DFT results

Compound, Space group, Case, Functional, Remark, Result, experiment
C5Hf6, C2/m, "chlorine substitutional on carbon (Cl_C) (site 1 of 3), 6.67% Cl", PBEsol, -, density of states within about 0.4 eV of the Fermi energy 0.269 states/eV per atom, -
BaNi2As2, C2/m, "(001) surface, 11.7 Å film", PBEsol, -, surface energy σ 0.76 J/m², -
ZrSnS3Se, P3m1, "Sb substituting for Se, 1 in 4", r2SCAN+D3(BJ), -, lattice parameter a 3.695 angstrom; unit cell dimension c 12.15 angstrom; ⟨d⟩ from the doped site to its 3 NNs 2.899 angstrom; volume change per atom 1.364 %, -
Ga2NP, P3m1, "(11-20) surface, 5.3 Å film", PBEsol, -, surface energy σ 0.68 J/m², -
rock-salt scandium nitride, -, -, LAK, -, K_0 218 GPa, "bulk modulus = 221 GPa (powder, synchrotron XRD in a diamond anvil cell to 53.9 GPa)"
NiFe, P-6m2, -, r²SCAN, -, net magnetic moment μ 1.68 μ_B/atom, "Fe0.5Ni0.5 (alloy, Fm-3m): saturation moment per atom = 1.69 μB (experimental value quoted from Swartzendruber et al.)"
Sc2O2S, P63/mmc, "Hf substituting for Sc, 1 in 12", HSE06, -, calculated widest DOS gap near the Fermi level E_F 3.020 eV; calculated occupied-unoccupied gap 0.000 eV, -
S8SnTi3, P-3m1, -, PBE+D3(BJ), -, density of states within about 0.4 eV of the Fermi energy 0.198 states/eV per atom, -
Cu4GeMn2S8Si, Pm, -, HSEsol, doubtful: it includes the strain energy of another functional's geometry, mixing enthalpy with respect to Pmn21 Cu2MnGeS4 and Pmn21 Cu2MnSiS4 0.548 meV/atom, -
rock-salt CdS, Fm-3m, "(001) surface, 5.4 Å film", PBEsol, -, E_vac − E_VBM 5.32 eV, CdS (P63mc): ionisation energy = 7.21 eV
O4TiW, P-42_1m, -, PBE, -, volume per atom 11.1 Å³/atom, -
SiSn, Pmm2, "(100) slab, 14.9 Å film, hydrogen-capped", r²SCAN, -, conduction band minimum below the vacuum level 3.65 eV, -
AgAu2Li, F222, -, PBE, -, volume per atom 17.1 Å³/atom, -
AsIn2Sb, R-3m, -, PBE, -, calculated electronic band gap 0.00 eV, "InAs0.50Sb0.50 (alloy, zinc blende, F-43m): band gap = 0.11 eV (film, 5 K, magneto-infrared transmission)"
HfMoSi2C4, P3m1, "neutral Si vacancy (site 1 of 2), 32-atom cell", r²SCAN, -, density of states within about 0.4 eV of the Fermi energy 0.318 states/eV per atom, -
InCl (indium(I) chloride), Cmcm, "(001) slab, 11.2 Å film", PBEsol, -, conduction band minimum below the vacuum level 3.48 eV, -